First-principles data

## cubic Laves phase ScAl2
PET-OMAD-S (machine-learned potential) results
remark: without LO-TO splitting
maximum zone-center phonon frequency (no LO-TO splitting): 467 cm⁻¹

## GeSiO4 (space group Cmmm)
PBE0 results
calculated E_g (direct): 5.899 eV

## wurtzite indium nitride (space group P6_3mc, hexagonal), +2% (10-10) biaxial strain
PBE+D3 results
strain-induced change in total energy: 7.777 meV per atom
mean in-plane stress (negative in compression): 4.143 GPa

## Mg2SiO4 (space group Fd-3m)
DFT-LDA results
calculated E_g (direct): 4.951 eV
experiment: Mg2SiO4 (forsterite, Pnma): band gap 7.8 eV

## Sc4Al3N7 (space group R-3m, rhombohedral), R-3m atomic arrangement with 14% mixed pairs
r2SCAN meta-GGA results
energy difference ΔE with respect to the R-3m arrangement having 29% dissimilar-atom pairs: 4.301 meV per atom

## alpha-beryllium chloride
DFT (PBEsol) results
directionally averaged hole effective mass (harmonic mean): 2.975 m0

## SrBiO2I (space group Cmcm)
PBEsol+D3 results
mean atomic volume: 21.9 Å³/atom
experiment: volume 22.80 Å³/atom (diffraction)

## wurtzite Si0.5Ge0.5, -4.5% axial strain along [11-20] at fixed cross-section
PET-OMAD-S (machine-learned potential) results
strain-induced change in total energy: 21.08 meV per atom
uniaxial stress (tension positive): -7.282 GPa

## Pb3Ge5 (space group C222)
DFT-LDA results
mean atomic volume: 22.5 Å³/atom

## RbLiSO (space group P3m1, trigonal)
DFT (PBE) results
effective mass of electrons: 0.97 m0

## SrCdF4 (space group P4/mmm, tetragonal), in the SrPbF4 lattice
HSE06@PBE results
calculated band gap: 5.65 eV

## Hf2SSe2Te (space group P3m1, trigonal), -2.4% (0001) biaxial strain
PBE+D3(BJ) results
strain along the (0001) plane normal: 0.942 %